How well do first-principles methods describe potassium ferricyanide (K3Fe(CN)6), 1M polytype?

Density
- calculated, r2SCAN: 1.88 g/cm³
- expt.: 1.89 g/cm³ (monoclinic)
- expt.: 1.85 g/cm³ (monoclinic, 298 K)
- expt.: 1.894 g/cm³ (monoclinic)

Volume
- calculated, r2SCAN: 18.2 Å³/atom
- expt.: 18.33 Å³/atom (diffraction)